tetragonal Cd2Ni2Pt2TiZr in P-4m2, no. 115, superlattice period 2 + 2 by MACE-MPA-0 (machine-learned potential) → volume 16 Å³/atom
monoclinic BiAl2Rb2AsH2 in Pm, no. 6, superlattice period 1 + 1 by PET-MAD-S 1.6+D3(BJ) (machine-learned potential) → bulk modulus 31 GPa
rhombohedral Ni3CuRhTa in R3m, no. 160 by WC → density of states within about 0.4 eV of the Fermi level 0.994 states/eV per atom
tetragonal LiEuTeH in P4/nmm, no. 129 by r2SCAN meta-GGA → volume 21 Å³/atom
rhombohedral PtIr3Ba2 in R-3m, no. 166 by SevenNet-0 (machine-learned potential) → shear modulus (Hill average) 40.53 GPa, Young's modulus (Hill average) 110.2 GPa, elastic constant C11 184.2 GPa, elastic constant C12 110.6 GPa, elastic constant C13 98.01 GPa, elastic constant C33 191.3 GPa
SnAt2, nanosheet, bilayer, parallel stacking, At over Sn by r2SCAN meta-GGA → theoretical band gap 1.7 eV
orthorhombic Sc4BC in Imma, no. 74, superlattice period 1 + 1 by PET-MAD-S 1.6 (machine-learned potential) → formation energy -0.4 eV/atom
tetragonal AgCuRu2Mg4 in P4/mmm, no. 123, superlattice period 3 + 3 by HSE12s → volume 15 Å³/atom
ZrTaSeTe3 in P3m1 by rev-vdW-DF2 → theoretical band gap 0.0 eV
tetragonal CoRu2MgC in P4/mmm, no. 123 by HSE06 hybrid DFT (remark: doubtful: it includes the strain energy of another functional's geometry) → formation energy 0.1 eV/atom
tetragonal ZnPdPtSc in I-4m2, no. 119 by vdW-DF-cx → theoretical band gap 0.0 eV
monoclinic MoCrB3 in C2/m, no. 12, superlattice period 2 + 2 by DFT (PBEsol) → mean distance from Cr to its 7 nearest neighbours 2.247 Å, mean distance from Mo to its 7 nearest neighbours 2.299 Å
MnP-type IrSi by HSEsol → volume 14 Å³/atom [observed: volume 13.99 Å³/atom (diffraction)]
orthorhombic ZnCo2Mn2Hf in Imm2, no. 44, superlattice period 1 + 1 by r2SCAN meta-GGA (remark: not the ground state; doubtful: it relaxed to a cell whose proportions differ from the given one's by over 8%) → volume 14 Å³/atom
Zn4SSe3 in I-42m by PET-OMAD-S+D3(BJ) (machine-learned potential) → volume 21 Å³/atom
L10 NiCo, superlattice period 1 + 1 by PBEsol+DMFT → theoretical band gap 0.0 eV
tetragonal MgCaSrBa in P4mm, no. 99, superlattice period 1 + 1 by DFT (PBEsol) → density of states within about 0.4 eV of the Fermi level 1.174 states/eV per atom, highest zone-centre vibration of the computed cell 164.4 cm⁻¹
triclinic V2GaInO8 in P-1, no. 2, superlattice period 2 + 2 by r2SCAN meta-GGA → volume 10 Å³/atom
monoclinic Ru2Nb5Ta5 in P2/c, no. 13, superlattice period 2 + 2 by PET-OMAD-S (machine-learned potential) → volume 17 Å³/atom
Rh2PtTi2Al2 in P21/m, 2 + 2 superlattice by DFT (PBEsol) → shear modulus (Hill average) 78.49 GPa, Young's modulus (Hill average) 205.1 GPa, Poisson's ratio (Hill average) 0.306, longitudinal speed of sound in a polycrystal 5.752 km/s, transverse speed of sound in a polycrystal 3.038 km/s, elastic Debye temperature 406.8 K
hexagonal KCs5SbAs in P-6m2, no. 187, superlattice period 1 + 1 by DFT-LDA → density of states within about 0.4 eV of the Fermi level 0.571 states/eV per atom
tetragonal AuCuRb2C4 in P4/mmm, no. 123, superlattice period 2 + 2 by r2SCAN meta-GGA → onset of strong absorption (10 per μm) 2.342 eV, refractive index at 193 nm 1.441, extinction coefficient at 193 nm 0.438
Nb4FeCu in P4/nbm, 1 + 1 superlattice by r2SCAN meta-GGA → density of states within about 0.4 eV of the Fermi level 0.989 states/eV per atom
trigonal Sc2LiNaS4 in P3m1, no. 156, superlattice period 2 + 2 by r2SCAN meta-GGA → onset of strong absorption (10 per μm) 2.885 eV, reflectance at 589 nm 22.37 %, refractive index at 589 nm 2.795, extinction coefficient at 589 nm 0.000, refractive index at 193 nm 1.795, extinction coefficient at 193 nm 1.668